DFT results

We ran PBEsol on Y2TaNbO8 [P1] and found that its E<sub>form</sub> is -3.22 eV per atom.
In the lab, RbAuC2N2 (C2/c) shows a volume of 22.07 Å³/atom (diffraction). We ran PBE on RbAuC<sub>2</sub>N<sub>2</sub> [R-3] and found that its cell volume per atom is 27.3 Å³ per atom.
Measurements on NaAlGe (P4/nmm) find a = 4.163, c = 7.415 Å (anti-PbFCl type, tetragonal, XRD). We ran PBE on NaAlGe [P4/nmm] and found that its length of lattice vector a is 4.192 Å and its c-axis lattice parameter is 7.444 Å.
As measured, LiF (Fm-3m) has a volume of 8.17 Å³/atom (diffraction). When LiF is calculated with SevenNet-0 (machine-learned potential), the cell volume per atom is 8.5 Å³ per atom.